TaSi (Cmmm)
functional: LDA
D(E) averaged from about 0.2 eV below to about 0.2 eV above E_F: 0.413 states/eV per atom
Fermi-surface average of v_F: 8.339 10⁵ m/s

WMoS4 (No. 187)
functional: optB88-vdW
hole eff. mass (directional harmonic avg.): 0.727 mₑ

orthorhombic GeS (No. 62), +2% uniaxial strain along [010]
functional: rev-vdW-DF2
volume per atom: 21 A^3/atom
experimental value: unstrained GeS (Pnma): volume = 20.54 Å³/atom (diffraction)

HfWN2 (P-6m2)
functional: vdW-DF-cx
E_form: -1.2 eV/atom

RuCuAl2 (No. 67)
functional: r²SCAN
volume per atom: 13 A^3/atom

rock-salt NaCl, +3% uniaxial strain along [111]
functional: PET-OMat-S (machine-learned potential)
strain energy E_s: 2.093 meV atom⁻¹
uniaxial normal stress (compression negative): 0.960 GPa

NiAl2 (Immm)
functional: GGA-PBEsol
D(E) averaged from about 0.2 eV below to about 0.2 eV above E_F: 0.269 states/eV per atom
Fermi-surface average of v_F: 7.737 10⁵ m/s

AlN (F-43m)
functional: PBE+D4
volume per atom: 10 A^3/atom
experimental value: AlN (P63mc): volume = 10.43 Å³/atom (diffraction)

Mn4InAlB4 (Cmmm)
functional: PET-OMat-S (machine-learned potential)
remark: doubtful: it relaxed to a cell whose proportions differ from the given one's by over 8%
lowest q = 0 optical phonon frequency ν_opt (minus sign if imaginary): 114.4 1/cm

TiWSi4 (Amm2), -0.8% biaxial strain in the (001) plane
functional: GGA-PBE
volume per atom: 14 A^3/atom

Mg2TiO4 (P4122), -1.5% biaxial strain in the (001) plane
functional: GGA-PBE
conduction-band effective mass: 3.53 mₑ

Hf2TiSe6, freestanding sheet
functional: GGA-PBEsol
remark: doubtful
D(E) averaged from about 0.2 eV below to about 0.2 eV above E_F: 0.125 states/eV per atom

CsLaSi4 (Pmmm)
functional: LDA
calculated E_gap: 0.0 eV

marcasite-type FeSe2, +2% biaxial strain in the (010) plane
functional: WC
strain energy E_s: 12.49 meV atom⁻¹
average in-plane normal stress (+ tensile, − compressive): 5.865 GPa

BiTaSe4 (No. 65)
functional: MACE-MPA-0 (machine-learned potential)
E_form: -0.4 eV/atom

ZrNbCN (No. 123), +1% biaxial strain in the (001) plane
functional: r2SCAN+rVV10
D(E) averaged from about 0.2 eV below to about 0.2 eV above E_F: 0.357 states/eV per atom
Fermi-surface average of v_F: 8.025 10⁵ m/s

monoclinic AlNbO4, -0.5% uniaxial strain along [001]
functional: GGA-PBEsol
strain energy E_s: 0.255 meV atom⁻¹
uniaxial normal stress (compression negative): -1.281 GPa

CuZn5O6 (No. 157)
functional: MACE-MPA-0 (machine-learned potential)
remark: without LO-TO splitting
highest optical phonon frequency at Γ: 493 1/cm

hexagonal Nb5Si3, -3% biaxial strain in the (11-20) plane
functional: GGA-PBEsol
ε_zz (z normal to the (11-20) plane): 2.482 %

SiO2 (No. 182)
functional: PBE0@PBE
calculated E_g (direct): 8.053 eV
experimental value: SiO2 (P42/mnm): optical gap = 8.75 eV (single crystal, 290 K, optical absorption threshold)

BaSrHfTiO6 (No. 129)
functional: SevenNet-l3i5 (machine-learned potential)
volume per atom: 14 A^3/atom

Mg3Al4 (C2/m), +2% biaxial strain in the (001) plane
functional: r²SCAN
calculated E_gap: 0.0 eV

TaSnSe4 (No. 164), +3% biaxial strain in the (0001) plane
functional: SCAN
D(E) averaged from about 0.2 eV below to about 0.2 eV above E_F: 0.377 states/eV per atom

BaSrZrTiO6 (No. 25), +1.5% uniaxial strain along [001], other dimensions held
functional: rigid-ion Morse (force field)
remark: doubtful
strain energy E_s: 2.853 meV atom⁻¹
uniaxial normal stress (compression negative): 4.368 GPa